First-principles data

At the DFT-PBE level, AlN (F-43m) shows a computed minimum vertical gap between the valence and conduction bands of 3.98 eV. In experiments on AlN (F-43m), the smallest direct gap is 5.93 eV (film, spectroscopic ellipsometry). According to r2SCANh, tetragonal strontium copper oxychloride (Sr2CuO2Cl2) (I4/mmm, no. 139) (remark: in its own antiferromagnetic order) has a net spin moment of 0.00 μB per atom. At the PBE+U level, calcite-type nickel carbonate shows a m_spin(Ni) of 1.74 μ_B. When it is measured, the ordered moment is 1.9 μB (for Ni, at 4.5 K, by neutron diffraction, on a powder). At the RPBE level, hexagonal Hg3AsS4Cl (P63mc, no. 186) (remark: it relaxed far from the starting structure) shows a formation energy per atom of -0.14 eV/atom.